Calculated properties

ε-Fe2N-type tungsten hemicarbide, (11-20) in-plane biaxial strain of +2%, no out-of-plane cell relaxation / DFT-PBEsol / density of states within about 0.2 eV of the Fermi level 0.604 states/eV per atom / energy relative to the unstrained cell 23.54 meV/atom / mean in-plane stress, positive in tension 15.10 GPa
Mg4GaSn5 (P4/mmm, #123), uniaxial [110] strain of +3%, laterally clamped / DFT-PBEsol / density of states within about 0.2 eV of the Fermi level 0.436 states/eV per atom / energy relative to the unstrained cell 3.769 meV/atom / uniaxial stress, positive in tension 1.662 GPa
Ti6NO (R-3, #148) / DFT-HSE06 / density of states within about 0.2 eV of the Fermi level 0.323 states/eV per atom
HfSnGe2O8 (C2/m, #12) / DFT-PBEsol / mean electron effective mass 0.29 m_e
BaAuLiGe2 (I-4m2) / DFT-r2SCAN / density of states within about 0.2 eV of the Fermi level 0.402 states/eV per atom
lanthanum oxide bromide (P4/nmm, #129) / r2SCAN+D3(BJ) / mean electron effective mass 0.73 m_e
In2AlSb3 (Cmcm, #63) / DFT-HSE06 (remark: doubtful: it includes the strain energy of another functional's geometry) / formation energy 0.01 eV/atom
Ti2MoGe2 (P4/mbm) / DFT-PBEsol (remark: doubtful) / elastic constant C11 278.9 GPa / elastic constant C12 186.7 GPa
RbKPb2Sb2 (P3m1, #156) / M06-SX / calculated band gap 0.61 eV
CaBi2TiO6 (R3), at 8 GPa / DFT-r2SCAN / median energy of the optical transitions 6.371 eV
Ta5Ru (Cmmm, #65) / MACE-MPA-0 (machine-learned potential) / volume 17.3 Å³/atom
NaNCO (R3m, #160) / DFT-PBEsol / volume 14.2 Å³/atom; vs observed: volume = 13.93 Å³/atom (diffraction)
HgPb3Se2Te2 (R3m, #160) / DFT-r2SCAN / hole mass (harmonic mean over directions) 0.534 m_e
WNbPt2 (Cmmm, #65) / BLYP / volume 16.7 Å³/atom
ZrN2O6F2 (P-3m1) / HSE06+D3 / calculated band gap 4.61 eV
Ag2CdGeS3Te (P1, #1) / PET-OMAD-S (machine-learned potential) / shear modulus (Hill average) 14.70 GPa / Young's modulus (Hill average) 39.54 GPa / highest zone-centre vibration of the computed cell 369.0 cm⁻¹ / energy relative to the Cm order 5.625 meV/atom / Poisson's ratio (Hill average) 0.345 / longitudinal speed of sound in a polycrystal 3.395 km/s
AgSc4AlSe8 (P-42m, #111), uniaxial [100] strain of +2.4% / OFR2 / hole mass (harmonic mean over directions) 1.520 m_e
KRhSe2 (R-3m) / DFT-HSE06 / calculated smallest direct gap 1.896 eV
Kr (Im-3m) / HSE06+BSE / binding energy of the lowest direct exciton 2.076 eV / energy of the lowest bright exciton 6.561 eV / refractive index at 589 nm with excitons 1.465; vs observed: Kr (solid, Fm-3m): exciton binding energy = 1.53 eV (depends on the exciton model applied), refractive index = 1.346 (at 546.1 nm, solid at the triple point)
CuAlSiTe4 (I-4, #82), under biaxial strain of -1% in the (001) plane / M06-HF / calculated smallest direct gap 6.906 eV
Ag2Al3 (P-3m1, #164) / WC / calculated band gap 0.00 eV
Mg2AgGaTe3Se (P1) / DFT-HSE06 / energy relative to the Cm order with 67% unlike pairs 9.512 meV/atom
Y2Mo2C3 (C2/m, #12) / TPSS (remark: doubtful: it includes the strain energy of another functional's geometry) / formation energy -0.47 eV/atom
Na4SeO5 (I4) / DFT-PBEsol (remark: without LO-TO splitting) / highest zone-center phonon frequency 726 cm-1
BaYZn2Ga2 (P-3m1, #164) / DFT-r2SCAN / density of states within about 0.2 eV of the Fermi level 0.391 states/eV per atom
CaMn2P2 (I4/mmm), spins alternating (100) planes / DFT-r2SCAN / density of states within about 0.4 eV of the Fermi level 0.609 states/eV per atom / largest spin moment on one atom 2.614 μB; vs observed: CaMn2P2 (P-3m1): ordered moment = 4.2 μB (single crystal, for Mn, 6 K, single-crystal neutron diffraction)
1:2 ordered perovskite barium nickel niobate, uniaxial [11-20] strain of -2.25%, laterally clamped / DFT-r2SCAN / mean distance to the nearest neighbour 2.140 Å / shortest distance from Ba to its first shell of neighbours 2.815 Å / longest distance from Ba to its first shell of neighbours 2.900 Å
YSc3BN5 (Imm2, #44) / MACE-MPA-0 (machine-learned potential) / volume 11.9 Å³/atom
B2Al10AsP7Sb4 (Cm) / DFT-r2SCAN / formation energy -0.26 eV/atom
Cu2AuIn (P4/mmm, #123) / DFT-PBEsol / bulk modulus 137 GPa
Mg2NbN3 (Cmce, #64) / DFT-PBEsol / calculated band gap 1.43 eV
LaYIr2Zn (Pmmn), at 4.5 GPa / BEEF-vdW / density of states within about 0.4 eV of the Fermi level 0.578 states/eV per atom